{"compound": "C10H8Br2F2Sb2Pt", "space_group": "P-1, #2", "system": "+2% biaxial strain in the (100) plane", "method": "rVV10", "mean atomic volume [A^3/atom]": 14.0}
{"compound": "VRh3", "space_group": "Pm-3m, #221", "system": "+2.4% biaxial strain in the (111) plane", "method": "GGA-PBEsol", "mean atomic volume [A^3/atom]": 13.7, "lab value": "unstrained VRh3 (Pm-3m): volume 13.66 Å³/atom (diffraction)"}
{"compound": "C2H4N2Se2", "space_group": "P21/c, #14", "method": "HSE06+D3", "mean atomic volume [A^3/atom]": 13.9}
{"compound": "Fe5CoPt6", "space_group": "Immm, #71", "method": "r²SCAN", "mean atomic volume [A^3/atom]": 13.8}
{"compound": "octafluoronaphthalene (C10F8)", "system": "at 1.5 GPa", "method": "HSE06+D3(BJ)", "mean atomic volume [A^3/atom]": 11.3, "lab value": "C10F8 (P21/c) at ambient pressure: volume 11.76 Å³/atom (100 K, diffraction)"}
{"compound": "Co2PtAl4", "space_group": "R-3m, #166", "method": "LDA", "mean atomic volume [A^3/atom]": 13.1}
{"compound": "SnSSe", "space_group": "Pm, #6", "method": "r2SCAN+rVV10", "mean atomic volume [A^3/atom]": 24.7}
{"compound": "Cs2PbTe2", "space_group": "Ibam", "method": "PET-MAD-S 1.6 (machine-learned potential)", "mean atomic volume [A^3/atom]": 51.0}
{"compound": "Zr3Ti3CN2", "space_group": "P31m", "method": "PET-OMat-S (machine-learned potential)", "mean atomic volume [A^3/atom]": 14.8}
{"compound": "ScHfNO2", "space_group": "Imma", "system": "at 2.5 GPa", "method": "r²SCAN", "mean atomic volume [A^3/atom]": 12.0}
{"compound": "InAl3N3Sb", "space_group": "Cm", "method": "GGA-PBEsol", "mean atomic volume [A^3/atom]": 15.7}
{"compound": "HfPd2Se6", "space_group": "C2/m, #12", "system": "+2% biaxial strain in the (010) plane", "method": "rVV10", "mean atomic volume [A^3/atom]": 24.7}
{"compound": "TlLiIrCl6", "space_group": "P312, #149", "method": "MACE-MPA-0 (machine-learned potential)", "remark": "doubtful: it relaxed to a cell whose proportions differ from the given one's by over 8%", "mean atomic volume [A^3/atom]": 29.2}
{"compound": "YWN3", "space_group": "R3c, #161", "method": "HSE", "mean atomic volume [A^3/atom]": 12.1}
{"compound": "TaRuCo", "space_group": "P63/mmc, #194", "method": "GGA-PBEsol", "mean atomic volume [A^3/atom]": 13.5}
{"compound": "Sr3LiPd3", "space_group": "Cmcm, #63", "method": "SevenNet-l3i5 (machine-learned potential)", "mean atomic volume [A^3/atom]": 26.0}
{"compound": "RhSiS", "space_group": "P21/c", "method": "r²SCAN", "mean atomic volume [A^3/atom]": 15.6}
{"compound": "NbMo3S7Se", "space_group": "P3m1, #156", "method": "GFN1-xTB (tight binding)", "remark": "doubtful: it relaxed to a cell whose proportions differ from the given one's by over 8%", "mean atomic volume [A^3/atom]": 17.6}
{"compound": "CaYCu4", "space_group": "F-43m", "method": "r²SCAN", "mean atomic volume [A^3/atom]": 17.0}
{"compound": "BaZrN2", "space_group": "I-42d, #122", "method": "OFR2", "mean atomic volume [A^3/atom]": 19.0}
{"compound": "C8H6I4", "space_group": "P-1, #2", "system": "at 4.5 GPa", "method": "r2SCAN+D3(BJ)", "mean atomic volume [A^3/atom]": 13.7}
{"compound": "UPdAs2", "space_group": "P4/nmm, #129", "method": "GGA-PBEsol", "mean atomic volume [A^3/atom]": 18.1}
{"compound": "C14 Laves phase TiCr2", "method": "GGA-PBEsol", "mean atomic volume [A^3/atom]": 13.0, "lab value": "volume 14.05 Å³/atom (diffraction)"}
{"compound": "corundum-type V2O3", "space_group": "R-3c", "system": "+1% uniaxial strain along [11-20]", "method": "SevenNet-0 (machine-learned potential)", "mean atomic volume [A^3/atom]": 10.8, "lab value": "unstrained V2O3 (R-3c): volume 9.91 Å³/atom (diffraction)"}
{"compound": "W5MoN6", "space_group": "P3m1, #156", "system": "-1% biaxial strain in the (0001) plane", "method": "MACE-MPA-0 (machine-learned potential)", "mean atomic volume [A^3/atom]": 11.8}
{"compound": "W6PtCu", "space_group": "P4/mmm, #123", "method": "EAM (force field)", "mean atomic volume [A^3/atom]": 16.7}
{"compound": "ZnRhTe", "space_group": "F-43m", "system": "+2.4% biaxial strain in the (110) plane", "method": "GGA-PBEsol", "mean atomic volume [A^3/atom]": 19.0}
{"compound": "La2Ni4ZnGa3", "space_group": "P-4m2", "system": "-2.4% uniaxial strain along [110]", "method": "r²SCAN", "mean atomic volume [A^3/atom]": 17.3}
{"compound": "CsRbOsO4", "space_group": "I-4, #82", "method": "HSE", "mean atomic volume [A^3/atom]": 27.8}
{"compound": "Mn5In2Al", "space_group": "I4/mmm, #139", "method": "rVV10", "mean atomic volume [A^3/atom]": 14.6}
{"compound": "SiGa", "space_group": "I-4m2, #119", "method": "r²SCAN", "mean atomic volume [A^3/atom]": 16.8}
{"compound": "Be8CoIrAl2", "space_group": "P-4m2", "system": "at 1.5 GPa", "method": "HSE", "mean atomic volume [A^3/atom]": 8.9}